[BEEF-vdW] CsS2Se3Ta2TeW in Pmm2, compare: mixture: energy of formation ΔE_f at the BEEF-vdW level = -0.816 eV per atom, σ(ΔE_f) over the BEEF-vdW ensemble = 0.093 eV per atom, spread of ΔE = E − E(competing-phase mixture) = 11 meV/atom, fraction of the ensemble in which it is lower in energy than the mixture of competing phases = 0.00 %
[r²SCAN+U] Fe2O5Y in P21/c: E_f = -2.30 eV per atom
[DFT-HSE06] O6ScTeTl in P321: theoretical band gap = 2.98 eV
[DFT-r2SCAN] GePa2Se in I41/amd, (001) surface (remark: on (001), next to Pa): H2 dissociation barrier starting from the gas-phase molecule at the r2SCAN level = 0.1 eV, energy barrier for H2 dissociation from the molecularly adsorbed state (r²SCAN) = 0.40 eV, transition-state (TS) energy for H2 splitting at the r2SCAN level = 0.10 eV
[DFT-PBEsol] Mo2NZn in P63/mmc: shear modulus G = 86 GPa, modulus of elasticity in tension = 229 GPa
[DFT-r2SCAN] HfN3ThY in P3m1: net magnetic moment μ = 0.00 μB per atom
[DFT-r2SCAN] OSr in P4/mnc: theoretical density = 4.75 g cm⁻³, E_compound − E_competing phases = 106 meV/atom, E_coh per atom = 5.19 eV per atom; vs observed: OSr (Fm-3m): cohesive energy 1002 kJ/mol, or 5.193 eV per atom (atomization energy of the solid, per formula unit); OSr (rock-salt, Fm-3m): density 5.1 g/cm³
[DFT-r2SCAN] TlAgThS3 in Cmcm: E_f = -1.32 eV per atom
[r²SCAN+D4] Bi4Se in R-3m, (0001) surface: γ_surf = 0.19 J/m2
[DFT-r2SCAN] AlIn3O6 in R-3: volume per atom = 11.8 Å^3/atom
[DFT-HSE06] K3AgMg4(AsO4)2(PO4)2·4H2O in P1: theoretical band-gap energy (incl. SOC) = 4.91 eV, theoretical density = 3.12 g cm⁻³, E_compound − E_competing phases = 17 meV/atom
[DFT-r2SCAN] orthorhombic CaHfO3, (001) surface: VBM depth below vacuum = 6.14 eV
[r²SCAN+rVV10] Ba7KSb3Te3 in R3, neutral vacant tellurium site (Va_Te): net moment change per monovacancy (ΔM_vac) = 0.00 μ_B
[r²SCANh] La3Bi2Ga3O12 in Ia-3d: net magnetic moment μ = 0.00 μB per atom
[DFT-r2SCAN] BaLi2O7Ta2 in I4/mmm, neutral vacant oxygen site (Va_O): net moment change per monovacancy (ΔM_vac) = 0.00 μ_B
[band alignment in G0W0 (on r²SCAN's bands)] BaO4Ra in P4/nmm, (001) surface: G₀W₀ ionization energy (IE) of the lowest-energy facet = 5.91 eV, E_vac − E_CBM (G_0W_0) = 1.06 eV
[DFT-r2SCAN] GeMoW3 in P4/nmm, (001) surface: γ_surf = 1.21 J/m2
[DFT-r2SCAN] AsCrGe10Ru12 in P3: theoretical density = 10.02 g cm⁻³, E_compound − E_competing phases = 75 meV/atom, E_coh per atom = 5.23 eV per atom
[r²SCAN+rVV10] CsPa6Te2 in I4/mmm (remark: the magnetic order is undecided): largest local moment = 0.33 μ_B, saturation magnetic polarisation J_s = 0.00 T, abs((N_↑ − N_↓)/(N_↑ + N_↓)) at E_F = 0.00 %, energy gain of the FM state over the most stable alternative spin configuration = 0.0 meV per magnetic atom
[a calculation of Ce³⁺'s light (r²SCAN+U ΔSCF and a learned potential's force constants)] Br6Cs2NaY in I4/m: bandwidth of each component of the Ce³⁺ emission doublet at 300 K = 124 meV
[DFT-r2SCAN] Nb2N3 in Pnma, (013) surface: work function Φ = 4.36 eV
[GW (G0W0@r²SCAN)] B4H2N4O7Si4 in Pm, start: r²SCAN: theoretical band gap = 7.27 eV
[RPBE] Ac3Pd12S16Th in Fm-3, (211) surface: DFT-RPBE adsorption energy E_ads of O = 0.60 eV, CO adsorption energy (RPBE) = -0.82 eV, E_ads(O) − E_ads(CO) (RPBE) = 1.42 eV
[r²SCANh] Al16HgO32Sn7 in Pm: net magnetic moment μ = 0.00 μB per atom
[r²SCAN+rVV10] GeHg4S6 in Cc: E_f = -0.27 eV per atom
[DFT-r2SCAN] AuCuGa2S4 in I-4: theoretical density = 5.53 g cm⁻³, E_compound − E_competing phases = 60 meV/atom, E_coh per atom = 3.67 eV per atom
[DFT-r2SCAN] Ca2HfO6Ti in R3: volume per atom = 12.8 Å^3/atom
[DFT-r2SCAN] Mg14ScY in Cm, interstitial hydrogen atom (H_i): single-atom hydrogen binding energy in the host = 1.07 eV, effective volume of one added hydrogen atom = 0.8 Å3, H-induced change in net cell magnetic moment (one atom added) = 1.07 μ_B
[DFT-HSE06] La5Nd3O12 in I212121: E_f = -3.50 eV per atom
[DFT-r2SCAN] Ag2Mg in P-3m1, ISPIN = 1: E_f = -0.05 eV per atom
[DFT-r2SCAN] CLa2Si in I-42d, (101) surface: γ_surf = 0.95 J/m2
[r²SCAN+rVV10] Ba2Ir in P63/mmc, (20-23) surface: γ_surf = 0.25 J/m2